Computed values

Zr5PdSb3 (#193)
functional: r2SCAN
V/N: 21.2 A^3/atom

Sc10Se19 (#86)
functional: r²SCANh
magnetization M: 0.00 μB per atom

PtTi3N2 (P63/mmc), (10-10) surface
functional: r2SCAN
remark: on (10−10), with the saddle 0.70 eV below the gas
E_a(H2O(g) dissociative adsorption, r2SCAN): 0.00 eV

Ba3Nb2O2(PO4)4 (#2), neutral point defect V_{Ba}, under barium-rich conditions
functional: r2SCAN
energy of formation: 11.68 eV

K3Mg2Cl7 (#139)
functional: evGW0 from r²SCAN
lowest direct quasiparticle bandgap at the evGW₀ level: 9.01 eV

BeZnSi2As4 (#82)
functional: r²SCAN+rVV10
D_calc: 4.47 g/cm3
signed distance to the hull of all other phases (positive above): 10 meV per atom
cohesive energy E_c: 3.70 eV/atom

three-layer Aurivillius La2Bi2Ti3O12
functional: HSE06
calculated VBM–CBM gap: 3.62 eV

Hf2TcPd (331) surface (#225)
functional: r²SCAN+rVV10
specific surface energy: 2.46 J/m2

Tb32AgPo31 (Pm-3m)
functional: r²SCAN+rVV10
remark: 4f levels left out
calculated VBM–CBM gap: 0.00 eV

MnFe3 (201) surface (#123)
functional: r2SCAN
specific surface energy: 2.23 J/m2

TaS5 (P21/m)
functional: r2SCAN
B_0: 24 GPa

Ba24Ge7O36(NO4) (#119)
functional: r2SCAN
E_form: -2.60 eV/atom

Pr3NbO4Br6 (P63/m), (11-20) surface
functional: r²SCAN+rVV10
remark: 4f levels left out
semi-local DFT ionization potential (IP): 8.02 eV
semilocal electron affinity χ = E_vac − E_C: 5.27 eV

Y3Sc2Ga3O12 (Ia-3d), gap: HSE06, wavelength: 589, thickness: 500
functional: an independent-particle absorption spectrum (r²SCAN, shifted to HSE06's gap)
calculated absorption onset relative to the band gap: 0.02 eV
RI at 589 nm: 1.93
optical anisotropy Δn (589 nm): 0.000
experimental value: refractive index = 1.93 (garnet, at 1060 nm)

Co8Ni8Si32B (#123), spin-paired calculation
functional: r2SCAN
E_form: -0.32 eV/atom

inverse Heusler Fe2CoSi
functional: PBEsol
E_form: -0.40 eV/atom

ZrGeSi (Cmcm), (021) surface, slab: large
functional: r2SCAN
E_ads(H) from r2SCAN: -0.19 eV
E_ads(Cl) from r2SCAN: -1.19 eV
E_ads(H) − E_ads(Cl) (r2SCAN): 1.00 eV

Sc5S6 (#12)
functional: r2SCAN
shear modulus μ: 60 GPa
Young's modulus: 146 GPa

ordered In0.9375Al0.0625Sb (#8)
functional: r²SCAN+rVV10
D_calc: 5.59 g/cm3
signed distance to the hull of all other phases (positive above): 12 meV per atom
cohesive energy E_c: 2.93 eV/atom

ordered Mg0.25Zn0.75S (#215)
functional: a hybrid's calculation of manganese's light (HSE06 ΔSCF on r²SCAN+U's structure, scaled to measurement)
Mn²⁺ emission energy: 2.14 eV

SrBi2 (#11)
functional: r²SCAN+rVV10
magnetization M: 0.00 μB per atom

Ta3Ga (#63)
functional: r2SCAN
magnetization M: 0.00 μB per atom

SrBiZr7O16 (#1)
functional: r2SCAN
V/N: 12.9 A^3/atom

hafnium germanate (#88)
functional: G0W0@r²SCAN
calculated difference between the direct and fundamental G0W0 band gaps without excitonic effects: 0.11 eV